Computed values

MgMo2O7 (C2/c) was studied in DFT-HSE06, where its calculated least direct gap equals 5.20 eV.
Within DFT-HSE06, Li6MgTe4 (lithium magnesium telluride) (R-3m, #166) is found to have a calculated least direct gap of 3.39 eV.
Within DFT-HSE06, Ag2TiS3 (P31m) is found to have a calculated least direct gap of 1.51 eV and a calculated band gap with spin-orbit coupling of 1.35 eV.
Li3Sr2AgTe4 (lithium strontium silver telluride) (P-3m1, #164) was studied in DFT-HSE06, where its calculated least direct gap equals 2.62 eV and its calculated band gap with spin-orbit coupling equals 2.34 eV.
Within DFT-r2SCAN, La2Zr3N6 (lanthanum zirconium nitride) (C2/m, #12) is found to have a calculated least direct gap of 1.17 eV.
Measurements on LiGaO2 (Pna21) find a band gap of 5.2 eV and a band gap of 5.6 eV (powder, optical band gap). Within DFT-HSE06, α-LiGaO2 is found to have a calculated least direct gap of 6.20 eV and a calculated band gap with spin-orbit coupling of 6.00 eV.
Within DFT-HSE06, Na2ThBr4Cl2 (P42/mnm, #136) is found to have a calculated least direct gap of 5.26 eV.
Within r²SCAN+rVV10, RhSiTe (P21/c) is found to have a calculated least direct gap of 0.94 eV.